compound	space group	case	functional	theoretical min. direct gap [eV]	observed
In5P2As3	Imm2	-1% biaxial strain in the (010) plane	r²SCAN	0.418	In5P2As3 (alloy, F-43m): band gap = 0.79 eV (film, 77 K, photoluminescence)
Cs2HgCl4	P21	biaxially strained by -1.6% in the (010) plane	HSE06@PBE	4.423	-
Cd4SSe2Te	Cm	-	HSE06@PBE	1.102	-
monoclinic AlNbO4	-	uniaxial [001] strain of +1%	GGA-PBE	3.827	-
GaScO3	R3c	-	mBJ	6.020	-
Ge2CO6	C2	biaxially strained by -1.6% in the (001) plane	HSE06@PBE	5.875	-
Cu2ZnTiS4	Pmn21	-	PBE0	2.611	-
GeO2	I41/amd	-	HSEsol	4.837	GeO2 (rutile, P42/mnm): band gap = 4.68 eV
Sn3PO4F3	R3	+1.6% uniaxial strain along [1-100]	HSE06@PBE	5.016	Sn3PO4F3 (R3): optical gap = 4.31 eV (at room temperature, by diffuse reflectance, on a powder)
AlN	P63/mmc	-	r²SCAN	5.651	AlN (F-43m): smallest direct gap = 5.93 eV (film, spectroscopic ellipsometry)
HfGe2SnO8	P-4m2	-	GGA-PBE	0.809	-
Li2SrNb2O7	I4/mmm	+2% biaxial (001) strain at constant perpendicular cell length	r²SCAN	2.421	-